Simulation summary

Crystal; Symmetry; experimental value; Method; Bulk modulus B [GPa]
FeCo3; Pm-3m; -; r2SCAN meta-GGA; 202
Mg5Tc2; P63/mmc; -; r2SCAN meta-GGA; 64
cubic antiperovskite manganese copper nitride; -; -; r2SCAN meta-GGA; 133
Y16Mo15O46(SO2); P1; -; r2SCAN+U; 171
Dy2FeC4; Ibam; -; r2SCAN meta-GGA; 155
Ruddlesden-Popper Sr3Fe2O6; -; -; r2SCAN meta-GGA; 120
Li4Ni3Ti3O7(TeO6)(TeO3); Cm; -; r2SCAN+U; 114
Sc4CSb2; I4/mmm; -; r2SCAN+rVV10; 87
CaV4O10; Pmm2; -; r2SCAN+U; 61
Zn2SnO4 (zinc orthostannate); Pnma; Zn2SnO4 (inverse cubic spinel, Fd-3m): bulk modulus = 150 GPa (300 K, high-pressure synchrotron powder XRD); r2SCAN meta-GGA; 41
LuPdGa2; Cmcm; -; r2SCAN+rVV10; 118
Ti4CuO2; Cmcm; -; r2SCAN meta-GGA; 193
LaScGa; P4/nmm; -; r2SCAN+rVV10; 55
Pd3AgBe2; P4/mmm; -; r2SCAN meta-GGA; 163
FePS; P21/c; -; r2SCAN meta-GGA; 170
Y2ZnAl3; Fmmm; -; r2SCAN meta-GGA; 76
Li2Ba2Zn15; R-3m; -; r2SCAN+rVV10; 62
Ba2La2O5; Pnma; -; r2SCAN+rVV10; 73
Ta2NiSe7; C2/m; -; r2SCAN+rVV10; 39
BaCaAlO3Cl; P4/nmm; -; r2SCAN meta-GGA; 67
LiSrAlF6 (LiSAF); P-31c; -; r2SCAN+rVV10; 68
BaSrCeBiO6; P-1; -; r2SCAN meta-GGA; 117
Sr2Cu2HfS5; C2/m; -; r2SCAN meta-GGA; 63
Nb4CuSi; P4/mcc; -; DFT (PBEsol); 197